{"compound": "MnNiSi", "space_group": "Pnma", "system": "(210) surface", "method": "r2SCAN", "r²SCAN ΔE_ads(H) [eV]": -0.70}
{"compound": "LiRu2W", "space_group": "Fm-3m", "system": "neutral Ru vacancy defect", "method": "r2SCAN", "vacancy-induced change in total magnetic moment [Bohr magnetons]": 0.00}
{"compound": "NaAuGa3", "space_group": "I4mm", "method": "r2SCAN+rVV10", "remark": "with spin-orbit coupling", "energy relative to the most stable decomposition products [meV atom⁻¹]": 33}
{"compound": "In2Te", "space_group": "P-3m1", "method": "r2SCAN+rVV10", "rigidity modulus [GPa]": 12, "Young modulus [GPa]": 31}
{"compound": "tetragonal Mo2B", "space_group": "I4/mcm", "system": "(312) surface", "method": "r2SCAN", "surface formation energy [J/m^2]": 3.23}
{"compound": "CuO2SeSr2 (001) surface", "space_group": "P4/mmm", "method": "r2SCAN", "surface formation energy [J/m^2]": 0.72}
{"compound": "Nb2Ni7 (110) surface", "space_group": "C2/m", "system": "spin-unpolarized", "method": "r2SCAN", "surface formation energy [J/m^2]": 2.65}
{"compound": "SbScSe3", "space_group": "R3m", "method": "optB86b-vdW", "interlayer sliding barrier [meV/Å^2]": 2.82, "energy barrier for interlayer sliding at the more resistant gap if two exist [meV/Å^2]": 2.82}
{"compound": "IrSr3", "space_group": "R-3", "method": "r2SCAN+rVV10", "remark": "with spin-orbit coupling", "energy relative to the most stable decomposition products [meV atom⁻¹]": 121}
{"compound": "K2P2Sn", "space_group": "Ibam", "system": "gap: HSE06, wavelength: 589, thickness: 500", "method": "r2SCAN+rVV10 with independent particles and HSE06's gap, at long wavelengths", "index of refraction n(λ → ∞) at the independent-particle level": 2.41, "long-wavelength birefringence in the independent-particle approximation": 0.301}
{"compound": "CdCu2S8Sn3", "space_group": "R-3m", "method": "HSE06", "theoretical minimum direct energy gap [eV]": 1.69, "theoretical band gap in the presence of spin-orbit coupling [eV]": 1.50}
{"compound": "AlB2-type LuB2", "space_group": "P6/mmm", "method": "r2SCAN", "Young modulus [GPa]": 415}
{"compound": "GeHf", "space_group": "Immm", "method": "r2SCAN", "incompressibility [GPa]": 110}
{"compound": "AlLa3Sn3", "space_group": "C2/m", "method": "r2SCAN+rVV10", "E_surf for the lowest-energy termination of the most easily formed face [J/m^2]": 0.80}
{"compound": "BaS2", "space_group": "I4/mcm", "method": "r2SCAN+rVV10", "net spin moment [μ_B/atom]": 0.00}
{"compound": "AgHoSTe", "space_group": "P3m1", "method": "r2SCAN", "electronic part of the relative permittivity at the r²SCAN level": 7.68}
{"compound": "NaCuHfSe3", "space_group": "Pnma", "method": "r2SCAN+rVV10", "theoretical energy gap [eV]": 0.55, "observed": "NaCuHfSe3 (P21/m): band gap = 1.3 eV (powder, diffuse reflectance)"}
{"compound": "TiW3", "space_group": "Fm-3m", "system": "single iron impurity atom", "method": "PBEsol", "Fe solution enthalpy [eV]": -0.13, "Fe solution enthalpy at saturation [eV]": 0.78, "relaxation volume of the Fe solute [Å³]": -4.9}
{"compound": "CCrGeV (01-12) surface", "space_group": "P-3m1", "system": "spin-unpolarized", "method": "r2SCAN", "surface formation energy [J/m^2]": 1.88}
{"compound": "Mg5Pd", "space_group": "P-62m", "system": "interstitial H", "method": "r2SCAN", "remark": "in a cell of 12 atoms", "interstitial hydrogen binding energy [eV]": 0.05, "effective volume of one added hydrogen atom [Å³]": 2.2}
{"compound": "Rh2Sc3Y2", "space_group": "C2/c", "method": "r2SCAN", "cell volume per atom [Å^3/atom]": 23.0}
{"compound": "O6Rb2TeTi", "space_group": "R3", "method": "r2SCAN", "electron polaron level depth (E_CBM − ε_pol) [eV]": 1.18, "electron self-trapping energy [eV]": 0.22, "small electron polaron binding energy on a metal or metalloid site [eV]": 0.22}
{"compound": "AcGa2Ir3", "space_group": "P6/mmm", "method": "r2SCAN", "net spin moment [μ_B/atom]": 0.00}
{"compound": "AcGe3Ti", "space_group": "P63/mmc", "method": "r2SCAN", "incompressibility [GPa]": 92}